Simulation summary

According to HSE06@PBE, orthorhombic tridymite (SiO2) in C2221 has a computed smallest direct gap of 7.447 eV. Experimentally, SiO2 (P42/mnm) has an optical gap of 8.75 eV (single crystal, 290 K, optical absorption threshold). According to vdW-DF-C09, Cd replacing In (Cd_In) in ordered In0.5Ga0.5Se in R3m (1 in 7) has a computed electronic gap between occupied and empty levels of 0.000 eV. According to DFT (PBEsol), a (110)-oriented B2 CoHf surface in Pm-3m (8.8 Å film) (remark: not the ground state; doubtful) has a net spin moment of 0.00 μB per atom. According to DFT (PBE), w-boron nitride has a mean atomic volume of 6.0 Å³/atom. Experimentally, BN (F-43m) has a volume of 5.91 Å³/atom (diffraction). At the DFT (PBEsol) level, a (0001)-oriented hexagonal sodium bismuthide surface in P63/mmc (14.4 Å film) shows a surface energy σ of 0.27 J m-2. At the vdW-DF2 level, the (100) surface of HfGeO4 in Cmmm (6.5 Å film) (remark: doubtful: it includes the strain energy of another functional's geometry) shows a surface energy σ of 0.56 J m-2. According to DFT (PBE), a rubidium-on-potassium substitution in Au5K in P6/mmm (1 in 6) has a length of lattice vector a of 5.832 Å, a c-axis lattice parameter of 4.515 Å, an average bond length at the dopant site (18 nearest neighbors) of 3.597 Å and a per-atom volume change ΔV/V0 of 0.484 %. According to DFT-LDA, a (001)-oriented ε-dititanium nitride surface in P42/mnm (4.5 Å film) has a density of states N(E) averaged over approximately EF ± 0.2 eV of 1.060 states/eV per atom. At the WC level, a (100)-oriented ordered PbS0.5Se0.5 surface in P4/nmm (8.6 Å film) shows a valence band maximum below the vacuum level of 4.42 eV. At the DFT (PBEsol) level, CSi7 in P-43m shows a mean atomic volume of 17.2 Å³/atom. At the DFT (PBE) level, a (001)-oriented MnP-type rhodium germanide surface (9.7 Å film) shows a mean nearest-neighbour (NN) spacing of 2.468 Å, a slab thickness between the outermost nuclei of 8.490 Å and a shortest interatomic contact of 2.457 Å. According to LDA+SOC, CsGe2I6K in R3m has a CBM effective mass of 0.25 m0. According to RPBE, Ge4N8SiSn in Pm (remark: doubtful: it includes the strain energy of another functional's geometry) has an excess enthalpy over a mechanical mixture of P21/m SnGe2N4 and P21/m SiGe2N4 of 47.28 meV per atom. According to SevenNet-l3i5 (machine-learned potential), ordered NiGe0.5Si0.5 in Pmc21 has an arithmetic mean of the Voigt and Reuss shear moduli of 49.46 GPa, a Young's modulus E in the Hill approximation of 134.8 GPa, a Voigt-Reuss-Hill Poisson ratio ν_VRH of 0.363, a longitudinal wave velocity of the polycrystalline aggregate of 5.700 km s⁻¹, a transverse acoustic velocity vT in polycrystalline form of 2.645 km s⁻¹ and an elastic Debye temperature θD of 379.1 K. At the DFT (PBEsol) level, the (11-20) surface of ScAlN2 in R-3m (4.5 Å film) shows a surface energy σ of 3.18 J m-2. According to PBE+D3(BJ), HgI4Li2 in P-42m has a CBM effective mass of 0.23 m0. According to MACE-MPA-0+D3(BJ) (machine-learned potential), a (11-20)-oriented ordered Mg0.25Zn0.75O surface in P3m1 (8.1 Å film) has a surface energy σ of 1.37 J m-2. At the DFT (PBEsol) level, FeCo3PtNi3 in Pmm2 shows a length of lattice vector a of 3.543 Å, a b of 5.032 Å and a c-axis lattice parameter of 5.001 Å. At the PET-OMat-S (machine-learned potential) level, a (11-20)-oriented wurtzite cadmium sulfide surface (6.2 Å film) shows a surface energy σ of 0.34 J m-2. At the r2SCAN+D3(BJ) level, an isolated sheet of MoReS3Se in Pm (1 layer) shows a ΔEf of -0.59 eV per atom. According to DFT-LDA, MgCu2O3 in Pmmn has a computed energy gap of 0.00 eV. Measurements on MgCu2O3 (Pmmn) find a band gap of 1.0 eV. According to PBE+D3(BJ), an isolated sheet of ordered In0.5Ga0.5S in P63mc (2 layers) has a mean nearest-neighbour (NN) spacing of 2.446 Å, a thickness between the outermost atoms of 12.90 Å and an average layer-to-layer distance of 7.952 Å. According to optB86b-vdW, a slab model of the (100) surface of Al3AsP2 (about 8 Å thick ({110} on the underlying cubic axes)) has an electron affinity (EA) of 4.48 eV. At the DFT (PBE) level, TaNbC2 in P3m1 shows a density of states N(E) averaged over approximately EF ± 0.4 eV of 0.412 states/eV per atom. According to HSE06@PBE, the (110) face of aluminum arsenide (AlAs) (6.1 Å film) has an electron affinity (EA) of 4.82 eV. As measured, AlAs (F-43m) has an electron affinity of 3.5 eV (approximate value). At the PBE+D3(BJ) level, BiSbTe3 in C2/m shows a mean atomic volume of 32.6 Å³/atom. According to DFT (PBE), BiTaO4 in I41/amd has a mean atomic volume of 16.2 Å³/atom. As measured, BiTaO4 (Pnna) has a volume of 13.72 Å³/atom (diffraction). According to optB88-vdW, a (100)-oriented AlGa2Sb3 surface in Imm2 (4.3 Å film) has a computed smallest direct gap of 1.440 eV. According to PBE+D3, the (11-20) surface of CdZnSeTe in R3m (6.6 Å film) (remark: doubtful: it includes the strain energy of another functional's geometry) has a surface energy σ of 0.45 J m-2. According to r2SCAN meta-GGA, the (100) surface of KIn2Ga2 in I4/mmm (6.9 Å film) (remark: doubtful) has a density of states N(E) averaged over approximately EF ± 0.2 eV of 0.436 states/eV per atom. At the DFT (PBEsol) level, strontium orthotitanate (Sr2TiO4) in Immm (under -0.75% of biaxial strain in the (100) plane) shows a length of lattice vector a of 3.842 Å, a b of 3.888 Å and a c-axis lattice parameter of 12.40 Å. At the optB88-vdW level, Ta substituting for W in ZrWMo2Si4 in Pmm2 (1 in 4) shows a density of states N(E) averaged over approximately EF ± 0.4 eV of 0.526 states/eV per atom.